First-principles data

Task: estimate the r²SCAN+rVV10 result for orthorhombic IrO(OH) in No. 31.
Answer: volume 8.4 A^3/atom

In experiments on V2O5 (Pmmn), the volume is 12.91 Å³/atom (diffraction).
Task: estimate the r²SCAN+U+rVV10 result for V2O5 in Pnma.
Answer: volume 12.4 A^3/atom

Task: estimate the r²SCAN+U result for Mn3SiO8 in P2/m.
Answer: mass density 5.01 g cm⁻³ and decomposition energy (negative if stable) 52 meV atom⁻¹

Task: estimate the HSE result for tetragonal Cd3MnFe4Ga4S16 in No. 111.
Answer: theoretical bandgap energy 1.67 eV